1. alpha-Si3N4 (P31c): GFN1-xTB (tight binding) mean electron effective mass 0.88 m_e; vs experiment: Si3N4 (amorphous): electron mass 0.5 m_e (film, approximate value)
2. Ag1 Co1 Ni1 (P3m1), -1.5% uniaxial strain along [0001]: MACE-MPA-0 (machine-learned potential) volume 13 Å³/atom
3. Hg-1223 (HgBa2Ca2Cu3O8), +0.8% uniaxial strain along [100]: DFT-PBEsol (remark: doubtful) density of states within about 0.4 eV of the Fermi level 0.150 states/eV per atom
4. S1 Se1 Zr1, ultrathin sheet: DFT-PBE ionization energy 5.8 eV
5. BaSrZr2O6 (Cmcm): rigid-ion Morse (force field) volume 15 Å³/atom
6. KCoAsO4 (R-3): DFT-r2SCAN largest spin moment on one atom 2.690 μB
7. disilver telluride (Ag2Te) (Cmce): DFT-r2SCAN lattice constant a 5.054 Å, lattice constant b 7.489 Å, lattice constant c 7.569 Å, density 7.959 g/cm³, mean distance to the nearest neighbour 2.889 Å; vs experiment: Ag2Te (hessite, P21/c): density 8.4 g/cm³ (calculated from X-ray cell)
8. CsRbClI (R3m), on the lattice of CsKClI: DFT-PBE static dielectric constant 5
9. C2 Hf1 Si1 (R3m), -1% biaxial strain in the (0001) plane: PET-MAD-S 1.6+D3(BJ) (machine-learned potential) volume 13 Å³/atom
10. Ge2Sb2Te5 (Cm), -2.4% uniaxial strain along [010]: DFT-PBEsol volume 29 Å³/atom
11. InGaNSb (R3m), +2% biaxial strain in the (0001) plane: DFT-PBEsol density of states within about 0.2 eV of the Fermi level 0.183 states/eV per atom, mean in-plane stress, positive in tension 2.603 GPa
12. Cd6S2SeTe3 (Cm), -2% biaxial strain in the (001) plane: Stillinger-Weber (force field) volume 29 Å³/atom
13. As1 Ga1 In1 N1 (P3m1): DFT-PBE density of states within about 0.2 eV of the Fermi level 0.329 states/eV per atom, mean Fermi velocity 4.625 10⁵ m/s
14. Ge1 Si6 (R3m), -1% biaxial strain in the (0001) plane: DFT-PBEsol theoretical band gap 0.3 eV
15. Mo2 S8 Ta1 W1 (Pmm2), +1.6% uniaxial strain along [001]: GFN1-xTB (tight binding) volume 17 Å³/atom
16. Mo1 Re1 S3 Se1 (Pmm2), -2.4% biaxial strain in the (010) plane, other dimensions held: rev-vdW-DF2 mean distance to the nearest neighbour 2.416 Å, shortest distance from Se to its first shell of neighbours 2.530 Å, longest distance from Se to its first shell of neighbours 2.539 Å
17. Mo1 Se1 Te1, ultrathin sheet, +1.5% biaxial strain in its plane: DFT-PBEsol energy relative to the unstrained cell 5.629 meV/atom, mean in-plane stress, positive in tension 1.899 N/m
18. In1 Li2 Pb1 (P6_3/mmc): DFT-r2SCAN volume 25 Å³/atom
19. ordered InP0.5As0.5 (P-4m2), +2% biaxial strain in the (110) plane, other dimensions held: PET-OMAD-S (machine-learned potential) lowest optical phonon at the zone centre (negative if imaginary) 60.91 cm⁻¹
20. PdSe (P63/mmc), +1% uniaxial strain along [0001]: DFT-PBEsol mean Fermi velocity 4.375 10⁵ m/s, energy relative to the unstrained cell 0.505 meV/atom, uniaxial stress, positive in tension 0.984 GPa
21. ZnSn3O4 (P4mm): PBE+D3(BJ) volume 17 Å³/atom
22. Pd1 S4 Zr1 (P2/m), +2.4% biaxial strain in the (100) plane: vdW-DF lowest optical phonon at the zone centre (negative if imaginary) -60.66 cm⁻¹
23. In3GaAs2Bi2 (P-4m2): DFT-PBE (remark: doubtful) elastic constant C44 18.36 GPa, Poisson's ratio (Hill average) 0.337, longitudinal speed of sound in a polycrystal 3.088 km/s, transverse speed of sound in a polycrystal 1.530 km/s, elastic Debye temperature 159.2 K
24. Al2 In1 N4 Y1 (Pm): DFT-PBEsol mean electron effective mass 0.20 m_e
25. Ta2O5 (I4/mmm): MACE-MPA-0 (machine-learned potential) volume 19 Å³/atom; vs experiment: Ta2O5 (Pmmm): volume 12.73 Å³/atom (diffraction)
26. Au3Zn (Pm-3m): optB88-vdW elastic constant C44 37.06 GPa, Poisson's ratio (Hill average) 0.427, longitudinal speed of sound in a polycrystal 3.252 km/s, transverse speed of sound in a polycrystal 1.161 km/s, elastic Debye temperature 151.7 K
27. HfSiO4 (P2), +3% shear strain between [001] and [010]: DFT-PBEsol energy relative to the unstrained cell 0.564 meV/atom, shear stress 0.384 GPa
28. L12 AlPt3: DFT-PBEsol (remark: without LO-TO splitting) highest zone-center phonon frequency 223 cm-1
29. fcc molybdenum: EAM (force field) (remark: doubtful: the cell is unstable against strain in DFT) bulk modulus 134 GPa; vs experiment: Mo (Im-3m): bulk modulus 261 GPa (293 K)
30. ordered Sn0.25Si0.25Ge0.5 (P3m1), -1% biaxial strain in the (0001) plane: rSCAN density of states within about 0.2 eV of the Fermi level 0.058 states/eV per atom
31. Ga1 In3 N3 Sb1 (Pmm2): MACE-MPA-0 (machine-learned potential) bulk modulus 85 GPa
32. C1 Mo1 N2 Nb2 (P3m1): PET-OMAD-S (machine-learned potential) formation energy -0.7 eV/atom